r2SCAN predicts that trigonal ordered Cs<sub>0.5</sub>K<sub>0.5</sub>Te<sub>0.5</sub>Se<sub>0.5</sub> (P3m1, no. 156) (+2.4% uniaxial strain along [11-20]) has a hole mass (harmonic mean over directions) of 1.761 m_e, an energy relative to the unstrained cell of 1.166 meV/atom and a uniaxial stress, positive in tension of 0.363 GPa.

MACE-MPA-0 (machine-learned potential) predicts that RuPb2 (P4/mmm) has an elastic constant C44 of 4.47 GPa and a Poisson's ratio (Hill average) of 0.362.

PBEsol gives tetragonal Cu<sub>3</sub>IrMg<sub>4</sub> (P4/mmm, no. 123) a volume of 14.9 Å³ per atom.

DD-RSH-CAM predicts that SbH4Br (P4/nmm) has a calculated band gap of 5.26 eV.

Stillinger-Weber (force field) gives trigonal ordered Cd<sub>0.75</sub>Zn<sub>0.25</sub>S<sub>0.75</sub>Te<sub>0.25</sub> (P3m1, no. 156) a volume of 25.4 Å³ per atom.

SevenNet-0 (machine-learned potential) gives monoclinic CdBaCs<sub>2</sub>As<sub>2</sub> (C2, no. 5) a formation energy of -0.60 eV per atom.

PET-OMAD-S (machine-learned potential) predicts that rhombohedral In<sub>2</sub>AgF<sub>7</sub> (R-3m, no. 166) (-0.75% uniaxial strain along [0001]) has a volume of 13.3 Å³ per atom.

HSE06 predicts that YTiPt6 (P4/mmm) (+1.12% shear strain between [110] and [001]) has a density of states within about 0.2 eV of the Fermi level of 0.337 states/eV per atom, an energy relative to the unstrained cell of 0.721 meV/atom and a shear stress of 1.295 GPa.

PET-OMat-S (machine-learned potential) predicts that tetragonal SnCuNi<sub>2</sub> (P4/mmm, no. 123) has a lowest optical phonon at the zone centre (negative if imaginary) of 128.3 cm⁻¹.

HSE06 gives monoclinic AgBa<sub>2</sub>B<sub>2</sub>S<sub>6</sub> (C2/m, no. 12) a calculated band gap of 0.00 eV.

mBEEF predicts that trigonal LiRbGeF<sub>6</sub> (P312, no. 149) has an onset of strong absorption (10 per μm) of 7.959 eV, a reflectance at 589 nm of 2.413 %, a refractive index at 589 nm of 1.368, an extinction coefficient at 589 nm of 0.000, a refractive index at 193 nm of 1.460 and an extinction coefficient at 193 nm of 0.000.

N12 gives monoclinic C<sub>10</sub>H<sub>6</sub>Tl<sub>2</sub>F<sub>4</sub>N<sub>4</sub> (C2/m, no. 12) (at 2 GPa) a mean electron effective mass of 1.84 electron masses.

r2SCAN predicts that trigonal CuNiRh<sub>4</sub> (P3m1, no. 156) (-2.4% uniaxial strain along [0001]) has a net magnetic moment of 0.67 μB per atom.

r2SCAN+rVV10 predicts that tetragonal RhIrZrMg (P-42m, no. 111) has a calculated band gap of 0.00 eV.

HSE06 predicts that monoclinic ordered Cd<sub>0.6</sub>Zn<sub>0.4</sub>S<sub>0.2</sub>Te<sub>0.8</sub> (Cm, no. 8) (at 2 GPa) has a mean electron effective mass of 0.12 electron masses.

TPSS predicts that Ba2TaNbO6 (P4/mmm) has a density of states within about 0.2 eV of the Fermi level of 0.258 states/eV per atom.

HSEsol predicts that monoclinic SnTi<sub>2</sub>Pb<sub>3</sub>O<sub>9</sub> (Cm, no. 8) (-4.5% uniaxial strain along [001], other dimensions held) has a calculated band gap of 3.36 eV.

r2SCAN gives KReF6 (R-3m) a formation energy of -2.56 eV per atom.

MACE-MPA-0 (machine-learned potential) gives Pt4Au2Se3S3 (P3m1) a volume of 19.6 Å³ per atom.

r2SCAN predicts that orthorhombic calcium orthostannate (Pbam, no. 55) (-1.5% biaxial strain in the (001) plane) has a volume of 12.9 Å³ per atom. In experiments on unstrained Ca2SnO4 (Pbam), the volume is 13.02 Å³/atom (diffraction).

PBEsol+DMFT predicts that orthorhombic CoCdF<sub>5</sub> (Immm, no. 71) has a largest lasting moment of a d shell in the paramagnet of 3.804 μB and a largest instantaneous moment of a d shell of 3.827 μB.

AM05 gives monoclinic CaGe<sub>2</sub>O<sub>5</sub> (at 16 GPa) a hole mass (harmonic mean over directions) of 2.628 m_e.

PBEsol gives tetragonal Mo<sub>5</sub>TiGe<sub>2</sub> (P-4m2, no. 115) a formation energy of -0.33 eV per atom.

HISS gives 2H-niobium diselenide (+1.5% uniaxial strain along [1-100]) a calculated band gap of 0.00 eV. Experimentally, unstrained NbSe2 (P63/mmc) has a band gap of 0 eV (a metal, no gap).